Calculated properties

GFN1-xTB (tight binding) predicts that trigonal tin silicide (Sn2Si) (No. 156) has an average volume per atom of 30 Å³/atom. optPBE-vdW predicts that InSCl (P3m1) has an average volume per atom of 29 Å³/atom. PBEsol predicts that tetragonal Co-Pd compound CoPd3 (No. 139) has an average volume per atom of 14 Å³/atom. As measured, Ga2Se3 (Cc) has a volume of 24.56 Å³/atom (diffraction). r2SCAN+D3(BJ)-ATM predicts that β-Ga2Se3 (Cc) has an average volume per atom of 25 Å³/atom. PBEsol predicts that orthorhombic Li4CuNBr2 (No. 71) has an average volume per atom of 17 Å³/atom. MEAM (force field) gives tetragonal Si7C (No. 115) (+0.5% isotropic strain within the (001) plane) an average volume per atom of 18 Å³/atom. PET-OMat-S (machine-learned potential) predicts that Nb4GaSiN2 (P-6m2) has an average volume per atom of 14 Å³/atom. r2SCAN+D3(BJ) gives CaAl2S4 (R-3m) an average volume per atom of 22 Å³/atom. BEEF-vdW gives W4Nb7Mo (I4/mmm) an average volume per atom of 17 Å³/atom. PET-MAD-S 1.6 (machine-learned potential) gives SrGe4Se5 (Immm) an average volume per atom of 24 Å³/atom. SevenNet-0 (machine-learned potential) predicts that tetragonal Ca-Ga-Al compound CaGa3Al (No. 107) has an average volume per atom of 21 Å³/atom. Experimentally, Ca2AuN (Cmcm) has a volume of 19.89 Å³/atom (diffraction). PET-MAD-S 1.6 (machine-learned potential) predicts that rhombohedral calcium gold nitride (Ca2AuN) (No. 160) has an average volume per atom of 20 Å³/atom.